{"formula": "α-MgH2", "case": "under 2.5 GPa pressure", "measured": "MgH2 (P42/mnm) at ambient pressure: volume 10.27 Å³/atom (diffraction)", "xc": "LAK", "atomic volume [Å^3/atom]": 9.6}
{"formula": "Na3As-type Rb3Sb", "xc": "PBEsol", "atomic volume [Å^3/atom]": 47.6}
{"formula": "L12 PdCu3", "sg": "Pm-3m", "case": "-0.8% biaxial strain in the (001) plane", "measured": "unstrained PdCu3 (Pm-3m): volume 12.56 Å³/atom (diffraction)", "xc": "optB86b-vdW", "atomic volume [Å^3/atom]": 12.5}
{"formula": "AlBP2", "sg": "R3m", "xc": "PET-OMAD-S (machine-learned potential)", "atomic volume [Å^3/atom]": 15.8}
{"formula": "BeTe", "sg": "F-43m", "case": "+2.4% biaxial strain in the (110) plane", "xc": "GFN1-xTB (tight binding)", "atomic volume [Å^3/atom]": 22.2}
{"formula": "In2AlP2Sb", "sg": "I-4m2", "xc": "PET-MAD-S 1.6 (machine-learned potential)", "atomic volume [Å^3/atom]": 26.5}
{"formula": "wurtzite AlN", "sg": "P63mc", "case": "at 2 GPa", "measured": "AlN (P63mc) at ambient pressure: volume 10.43 Å³/atom (diffraction)", "xc": "MEAM (force field)", "atomic volume [Å^3/atom]": 10.4}
{"formula": "rutile ZnF2", "measured": "volume 11.55 Å³/atom (diffraction)", "xc": "LDA", "atomic volume [Å^3/atom]": 11.2}
{"formula": "B2NAs", "sg": "P-4m2, tetragonal", "case": "+1.5% axial strain in the [110] direction", "xc": "r²SCAN", "atomic volume [Å^3/atom]": 9.7}
{"formula": "B2NP", "sg": "Cm, monoclinic", "case": "-1.5% axial strain in the [010] direction", "xc": "r²SCAN+D3(BJ)", "atomic volume [Å^3/atom]": 9.5}
{"formula": "ordered CdS0.5Se0.5", "sg": "P-4m2, tetragonal", "xc": "PET-OMat-S (machine-learned potential)", "atomic volume [Å^3/atom]": 28.0}
{"formula": "LiPt5", "sg": "P6/mmm", "xc": "revPBE", "atomic volume [Å^3/atom]": 18.2}